Calculated properties

At the DFT (r2SCAN) level, rock-salt LuBi (ε_[111] = +0.8%, uniaxial) shows a density of states N(E) averaged over approximately EF ± 0.2 eV of 0.113 states/eV per atom, an energy relative to the unstrained structure of 0.315 meV per atom and a uniaxial tensile stress (negative in compression) of 0.549 GPa.
At the DFT-PBE level, ordered Ga0.5Al0.5N (Pmn21) (ε_[100] = +1.2%, uniaxial) shows a unit-cell parameter a of 3.210 Å, a b-axis lattice constant of 5.475 Å, a c-axis length of 5.126 Å, a ρ of 4.598 g/cm³, a nearest-neighbor distance averaged over all atoms of 1.919 Å and a min. Al–1NN distance of 1.897 Å.
At the DFT-PBEsol level, Ge3SSeTe (P3m1) (remark: doubtful) shows a hole conductivity effective mass (directional harmonic mean) of 0.128 m0.
According to DFT-PBE, ordered SrHf0.5Ti0.5O3 (I4/m) (lattice fixed to that of Sr2HfZrO6) (remark: doubtful) has a hole conductivity effective mass (directional harmonic mean) of 1.807 m0.
At the BKS (force field) level, fluorite-type SiO2 (Fm-3m) shows a ΔE relative to P212121 of 749.7 meV per atom.
According to DFT-PBE, GaAl3As3Sb (Ima2) has a computed bandgap of 0.5 eV.
According to DFT-PBE, YCr4Mn4Fe4 (I4/mmm) has a V/N of 12 Å³/atom.
According to DFT-PBEsol, β′-MoO3 (P21/c) (+1% biaxial strain in the (001) plane) has a V/N of 14 Å³/atom. As measured, unstrained MoO3 (P21/c) has a volume of 13.18 Å³/atom (diffraction).
According to rev-vdW-DF2, WNbS4 (P-6m2) has a ΔHf of -1.1 eV per atom.
According to DFT-PBEsol, Sr3Si2Sb4 (C2/c) has a computed bandgap of 0.4 eV.
At the DFT-PBEsol level, diamond (C) (remark: without LO-TO splitting) shows a highest-frequency Γ mode without LO–TO splitting of 1307 1/cm. When it is measured, the highest zone-centre phonon is 1332 cm⁻¹ (diamond, single crystal, Raman).
At the DFT-PBE level, Ag3Au3GaSb (R3m) (lattice fixed to that of Ag3Cu3GaSb) shows a density of states N(E) averaged over approximately EF ± 0.2 eV of 0.242 states/eV per atom.